{"formula": "CaMg2Hg6", "sg": "No. 164", "xc": "PBEsol", "volume [Å3/atom]": 23}
{"formula": "ordered Cd0.5Zn0.5Te", "sg": "No. 122", "xc": "r²SCAN+rVV10", "volume [Å3/atom]": 31}
{"formula": "CaYIr3Ga", "sg": "No. 160", "xc": "r²SCAN", "volume [Å3/atom]": 18}
{"formula": "CdGa4ON4", "sg": "No. 160", "xc": "r²SCANh", "volume [Å3/atom]": 12}
{"formula": "ordered Ba0.75Sr0.25Si", "sg": "No. 25", "xc": "r²SCAN", "volume [Å3/atom]": 31}
{"formula": "NiGeS", "sg": "No. 198", "xc": "r²SCAN+rVV10", "volume [Å3/atom]": 15}
{"formula": "sillimanite (Al2SiO5)", "sg": "No. 62", "xc": "r²SCAN", "volume [Å3/atom]": 10, "lab value": "volume = 10.35 Å³/atom (diffraction)"}
{"formula": "NiCu3Zn2", "sg": "No. 47", "xc": "r²SCAN", "volume [Å3/atom]": 12}